PET-OMat-S (machine-learned potential) gives the (10-10) surface of Pb2SnSeTe2 in P-3m1 (15.7 Å film) a surface energy γ of 0.28 J/m^2.
PBEsol gives a Bi-on-Sn substitution in SnSi5 in P3m1, trigonal (1 in 4) an energy of substitution of 0.95 eV.
r2SCAN gives neutral As on the S site in Hf3As2S3 in P-62m, hexagonal (24-atom cell, from the pure elements) an energy of formation of 2.28 eV.
r2SCAN+rVV10 gives a sheet of SnGeBi4S8 in C2/m, monoclinic (2 layers) an ionisation energy of 6.13 eV.
PBEsol gives a (11-20)-oriented Mg3STe2 surface in P-3m1, trigonal (4.0 Å film) an ionisation energy of 5.10 eV.
PBE+D3(BJ) predicts that a sheet of CdCl2 in R-3m, rhombohedral (3 layers) has a cleavage energy of 0.20 J/m^2.
HSE06@PBE gives a sheet of 2H β-GaSe (3 layers) an ionisation energy of 5.70 eV. Experimentally, GaSe (P-6m2) has an ionisation energy of 5.4 eV (ultraviolet photoemission in ultrahigh vacuum).
r2SCAN gives WSiC2 in P63mc, hexagonal a density of states within about 0.4 eV of the Fermi energy of 0.414 states/eV per atom.
r2SCAN+rVV10+SOC gives a sheet of NbW2S4Se2 in Cm, monoclinic (2 layers) a density of states within about 0.2 eV of the Fermi energy of 0.323 states/eV per atom.
SevenNet-0+D3(BJ) (machine-learned potential) gives a (110) slab of orthorhombic tridymite (SiO2) in C2221, orthorhombic (13.0 Å film) a surface energy γ of 1.70 J/m^2. Experimentally, SiO2 (amorphous) has a mean surface energy of 0.26 J/m² (siloxane (Si-O-Si) surface).
r2SCAN+rVV10 predicts that a sheet of Ge2Sb4Se3Te5 in Cm, monoclinic (1 layer) has a direction-averaged hole mass m_h (harmonic mean) of 0.344 m_0.
PBE gives a (100)-oriented TiNbO4 surface in P-421m, tetragonal (4.7 Å film) a surface energy γ of 0.82 J/m^2.
rVV10 predicts that a sheet of C in R-3m, rhombohedral (3 layers) has an avg. NN distance r_NN of 1.426 Å, a geometric thickness (center to center of the outermost atoms) of 6.986 Å and a mean layer spacing of 3.493 Å.
PBE predicts that Au2ClBr in I41md, tetragonal (under -2.4% of biaxial strain in the (001) plane) has an a-axis length of 7.144 Å and a cell length c of 9.218 Å.
r2SCAN gives Li16I15Br in Im-3m, cubic a calculated largest gap near E_F of 4.907 eV and a calculated HOMO-LUMO gap of 4.907 eV.
PBE predicts that a Ga-on-Si substitution in ZnSiN2 in R3m, rhombohedral (under -1.6% of biaxial strain in the (0001) plane (on the ordered crystal's own axes), 1 in 7) has an a-axis length of 3.040 Å, a cell length c of 15.90 Å, a mean distance between the dopant and the closest atom of 1.851 Å and a relative variation of the volume per atom of 0.597 %.